First-principles data

AlCu (space group No. 187), on the lattice of TiCu / r²SCAN / calculated bandgap energy 0.0 eV; vs experiment: unstrained AlCu (body-centered orthorhombic): band gap 0 eV (metallic, no gap)
zirconium nitride (space group No. 194), +0.8% biaxial strain in the (0001) plane / PET-OMAD-S (machine-learned potential) / cell volume per atom 12 Å^3/atom; vs experiment: unstrained ZrN (Fm-3m): volume 11.99 Å³/atom (diffraction)
Pd2Ni2GeSi3 (space group Pm) / BLYP (remark: doubtful: it includes the strain energy of another functional's geometry) / formation energy -0.2 eV per atom
ordered TiSe1.25Te0.75 (space group No. 6) / optB88-vdW (remark: doubtful: it includes the strain energy of another functional's geometry) / formation energy -0.9 eV per atom
LuGaO3 (space group P63/mmc) / GGA-PBE / cell volume per atom 12 Å^3/atom
Si7C3Ge4 (space group No. 44), at 5 GPa / GFN1-xTB (tight binding) / mean density of states in a window of roughly ±0.4 eV centred on EF 0.072 states/eV per atom
BiMnPbO5 (space group No. 12) / r²SCAN / magnetic moment per atom 0.2 μB/atom
rock salt nickel oxide, +2.4% biaxial strain in the (001) plane / rigid-ion Morse (force field) (remark: not the ground state) / strain energy 11.28 meV/atom / ⟨σ∥⟩ (tension positive) 7.652 GPa
Ta2NbGe6 (space group No. 21), +1% biaxial strain in the (010) plane / GGA-PBEsol / mean density of states in a window of roughly ±0.2 eV centred on EF 0.398 states/eV per atom / strain energy 3.608 meV/atom / ⟨σ∥⟩ (tension positive) 3.808 GPa
Hf4Co7Ge6 (space group No. 229), -0.75% biaxial strain in the (110) plane / GGA-PBE (remark: doubtful) / strain perpendicular to the (110) plane 0.433 %
PtAl7 (space group No. 65) / GGA-PBE (remark: doubtful: the k-mesh, or the interpolation on it, may be too coarse) / mean density of states in a window of roughly ±0.2 eV centred on EF 0.357 states/eV per atom
MgGe2TeO6 (space group No. 225) / GGA-PBE (remark: doubtful) / hole effective mass mh* harmonically averaged over directions 1.319 m₀
CuPt-ordered GaAs0.5Sb0.5, -1.5% uniaxial strain along [0001] / GGA-PBEsol / strain averaged over the two transverse directions 0.320 %
15R-SiC (space group R3m), +0.75% shear strain between [0001] and [11-20] / GGA-PBEsol / hole effective mass mh* harmonically averaged over directions 0.615 m₀ / strain energy 0.288 meV/atom / tangential stress 1.188 GPa; vs experiment: SiC (6H, P63mc): hole mass 1 m_e (p-type, Hall measurements)
potassium tetrafluoropalladate(II) (space group No. 139), -1% biaxial strain in the (001) plane / PET-OMat-S (machine-learned potential) / cell volume per atom 18 Å^3/atom
mercury thiogallate (space group No. 111) / PET-OMAD-S+D3(BJ) (machine-learned potential) / lowest optical phonon frequency at Γ (imaginary shown as negative) 51.98 cm^-1